Simulation summary

Ti (No. 225) | r2SCAN meta-GGA | N(E) within ~0.2 eV of E_F 1.555 states/eV per atom | average Fermi velocity 3.517 10⁵ m/s | orientationally averaged unscreened plasma frequency 5.641 eV | direction-averaged ρλ 5.941 10⁻¹⁶ Ω m²; vs measured: Ti (P63/mmc): plasma energy = 2.52 eV (Drude fit by eye to infrared optical constants)
Ti2CGe MAX phase (No. 194), -0.75% uniaxial strain along [0001] | r2SCAN meta-GGA | N(E) within ~0.2 eV of E_F 0.390 states/eV per atom | elastic strain energy 0.633 meV atom⁻¹ | axial stress under uniaxial loading (tensile positive) -2.043 GPa
NbSiAs (P4/nmm) | DFT-LDA | N(E) within ~0.2 eV of E_F 0.231 states/eV per atom
rock-salt ZrC (No. 225), at 12 GPa | DFT (PBE) | N(E) within ~0.2 eV of E_F 0.149 states/eV per atom
L12 ScAl3 (No. 221), on the lattice of ScGa3 | optB88-vdW | N(E) within ~0.2 eV of E_F 0.333 states/eV per atom
D022 VAl3 (I4/mmm), +1.5% uniaxial strain along [110] | r2SCAN meta-GGA (remark: doubtful) | N(E) within ~0.2 eV of E_F 0.161 states/eV per atom
ZrTi3N4 (Pm-3m) | DFT (PBEsol) | N(E) within ~0.2 eV of E_F 0.412 states/eV per atom
CsCl-type AuLu | DFT (PBEsol) | N(E) within ~0.2 eV of E_F 0.478 states/eV per atom | average Fermi velocity 7.273 10⁵ m/s | modulus of rigidity (Hill average) 40.73 GPa | Young's modulus (Voigt–Reuss–Hill average) 108.5 GPa | second-order elastic constant C11 150.3 GPa | second-order elastic constant C12 86.15 GPa